We ran r2SCAN+U on In2Cr2O7 [C2/m] and found that its magnetic moment is 0.00 μB/atom. When orthorhombic CuGeO₃ [Pmma, No. 51] is calculated with r2SCAN+U+rVV10, the volume is 11.6 Å³/atom. Experiment gives CuGeO3 (Pmma) a volume of 11.95 Å³/atom (diffraction). We ran HSE on UMn₆O₁₂ [P1̄, No. 2] and found that its computed band gap is 2.48 eV. When GaKTe₂ [I2₁3, No. 199] is calculated with HSE, the computed band gap is 1.47 eV. We ran HSE06 with spin-orbit coupling on Hg₄Po₃Te [P4̄3m, No. 215] and found that its separation of the Weyl points nearest the Fermi level by HSE06 is 0.00 Å⁻¹ and its log10 of the conduction electrons per cm³ at 300 K by HSE06 is 19.1. When ZrNiN₂ [R3̄m, No. 166] is calculated with r²SCAN, the density is 6.95 g/cm³ and the cohesive energy is 5.92 eV/atom. When ReTi₂O₆ [P4₂/mnm, No. 136] is calculated with r²SCAN, the magnetic moment is 0.00 μB/atom. When ZnSi₂O₅ [P2₁/c, No. 14] is calculated with r2SCAN+rVV10, the density is 3.43 g/cm³, the energy above competing phases is 24 meV/atom and the cohesive energy is 5.89 eV/atom. We ran r2SCAN+U on Sr3MnAsF5 [P63mc] and found that its density is 4.38 g/cm³ and its energy above competing phases is 74 meV/atom. When orthorhombic PbBaO₃ is calculated with HSE, the computed band gap is 0.50 eV. When Pd₂FeMn [P4/mmm, No. 123] is calculated with r²SCAN, the bulk modulus is 151 GPa. We ran r²SCAN on Ga2GeO5 [Pnma] and found that its density is 5.10 g/cm³, its energy above competing phases is 33 meV/atom and its cohesive energy is 4.92 eV/atom. Measurements on Ga2GeO5 (Pnnm) find a density of 4.98 g/cm³.